Task: estimate the vdW-DF3-opt2 result for Pb3MgTe2I4 (P-3m1).
Answer: E$_{form}$ -0.64 eV per atom

Task: estimate the r²SCAN+rVV10 result for Ba3P4 (Fdd2).
Answer: E$_{form}$ -1.19 eV per atom

Q: What does DFT (r2SCAN) give for KNaTm2Pb4 (P4/mmm)?
A: The E$_{form}$ is -0.43 eV per atom.

Task: estimate the DFT (r2SCAN) result for Pb$_8$TlRb$_6$ (R-3, no. 148).
Answer: E$_{form}$ -0.27 eV per atom

Q: What does rVV10 give for ZrGa$_2$Cl$_6$ (R-3, no. 148)?
A: The E$_{form}$ is -1.58 eV per atom.

Task: estimate the DFT (r2SCAN) result for Ta$_4$Sr$_5$O$_{15}$ (P-3c1, no. 165).
Answer: E$_{form}$ -3.33 eV per atom

Task: estimate the r²SCAN+rVV10 result for AuBa$_2$N (P-3m1, no. 164).
Answer: E$_{form}$ -0.69 eV per atom

Task: estimate the rev-vdW-DF2 result for ThTe$_4$ (I4/mmm, no. 139).
Answer: E$_{form}$ -0.72 eV per atom

Task: estimate the DFT (r2SCAN) result for ZnMgNF (P-6m2, no. 187).
Answer: E$_{form}$ -1.43 eV per atom

Q: What does DFT (r2SCAN) give for Be$_2$Pd$_2$Ge (I4/mmm, no. 139)?
A: The E$_{form}$ is -0.22 eV per atom.

Task: estimate the optB86b-vdW result for Pd$_2$TeSe (R3m, no. 160).
Answer: E$_{form}$ -0.24 eV per atom

Task: estimate the vdW-DF-cx result for 3R-TaS2 (R3m).
Answer: E$_{form}$ -1.13 eV per atom
In experiments on TaS2 (P63/mmc), the formation enthalpy is -354 kJ/mol (powder, Kubaschewski's thermochemical tables).